Computed values

PBEsol run on ordered ZnS0.8Se0.2 (I-4m2, No. 119), +1.2% biaxial strain in the (001) plane finished: harmonic average of the effective mass of holes over crystal directions = 0.334 m_0, ΔE vs. the undeformed cell = 1.417 meV/atom, mean in-plane normal stress in the tension-positive convention = 1.048 GPa
rev-vdW-DF2 run on CuBiH4 (Cmmm, No. 65), at 2 GPa finished: longest Cu bond length in the first coordination shell = 1.799 angstrom, change in cell volume = -3.283 %
PBE run on zinc-blende GaP finished: bulk elastic modulus = 73 GPa; vs observed: bulk modulus = 88.7 GPa (zincblende)
PBEsol run on SrCaFeNbO6 (F-43m, No. 216) finished: lattice constant a = 7.688 angstrom, crystal density = 5.445 g/cm3, mean nearest-neighbour distance = 2.056 angstrom
PBE run on CrGa4 (C2/m), +2% biaxial strain in the (001) plane, other dimensions held finished: mean nearest-neighbour distance = 2.741 angstrom, d_min(Cr–first shell) = 2.817 angstrom, longest Cr bond length in the first coordination shell = 2.967 angstrom
PBEsol run on In2GaSb3 (P3m1, No. 156) finished: bulk elastic modulus = 45 GPa
r2SCAN run on BiO2 (P42/mnm), +1.2% uniaxial strain along [001] finished: average lateral strain = -0.466 %
PBEsol run on HfZrTiSiO8 (P2, No. 3), -1% biaxial strain in the (100) plane finished: cell volume per atom = 11.8 Å³/atom
PBE run on KRuO4 (I41/a, No. 88), +4.5% biaxial strain in the (110) plane, other dimensions held finished: net magnetic moment μ = 0.16 μB/atom
GFN1-xTB (tight binding) run on B4AlNP4 (R3m) finished: cell volume per atom = 12.0 Å³/atom
r2SCAN run on Ti2Si3C5 (R3m), -0.8% uniaxial strain along [1-100] finished: lattice constant a = 3.153 angstrom, lattice constant c = 39.45 angstrom, crystal density = 3.505 g/cm3, mean nearest-neighbour distance = 1.919 angstrom, d_min(C–first shell) = 1.861 angstrom, longest C bond length in the first coordination shell = 2.092 angstrom
EAM (force field) run on TiW4 (Fmmm, No. 69) finished: cell volume per atom = 16.2 Å³/atom
PBEsol run on AlSb (F-43m, No. 216), -3% uniaxial strain along [001] finished: cell volume per atom = 28.9 Å³/atom; vs observed: unstrained AlSb (F-43m): volume = 28.86 Å³/atom (diffraction)
LDA run on ordered Sc0.5Ga0.5N (P3m1, No. 156) finished: cell volume per atom = 12.5 Å³/atom
PBE run on PtPdS4, sheet, -1.5% biaxial strain in its plane (remark: doubtful) finished: conduction-band effective mass = 0.42 m_0
PBEsol run on Li4OS (P-43m, No. 215) finished: wavenumber of the lowest-lying optical phonon at the Brillouin zone centre (negative if imaginary) = 16.55 cm⁻¹
PBEsol run on Cu3TaSe2Te2 (Cmm2, No. 35) finished: formation energy from the elements = -0.35 eV atom⁻¹
LDA run on SnSi3C2Ge2 (Cm, No. 8), -1% biaxial strain in the (010) plane finished: electronic density of states near the Fermi level (within about 0.2 eV) = 0.262 states/eV per atom
LDA run on Mo3ReS8 (Pmm2), -1% biaxial strain in the (010) plane finished: theoretical bandgap = 0.00 eV
PBE+D3(BJ) run on InSb3S6 (R3m) finished: cell volume per atom = 23.3 Å³/atom
PBEsol run on NiCu2 (I4/mmm, No. 139), on the lattice of PtCu2 finished: ρλ along the c-axis = 9.874 10⁻¹⁶ Ω m²
MACE-MPA-0 (machine-learned potential) run on Zn6S2Se3Te (P3m1, No. 156) finished: VRH shear modulus G = 24.22 GPa, E_Hill = 63.49 GPa, C11 = 88.99 GPa, C12 = 42.59 GPa, C13 = 32.50 GPa, C33 = 110.5 GPa
PBE+U run on Sm2CoPtO6 (P21/c, No. 14) finished: cell volume per atom = 12.3 Å³/atom
PBEsol run on TiTaSiGe (Pmm2, No. 25), -1% uniaxial strain along [010] finished: cell volume per atom = 15.4 Å³/atom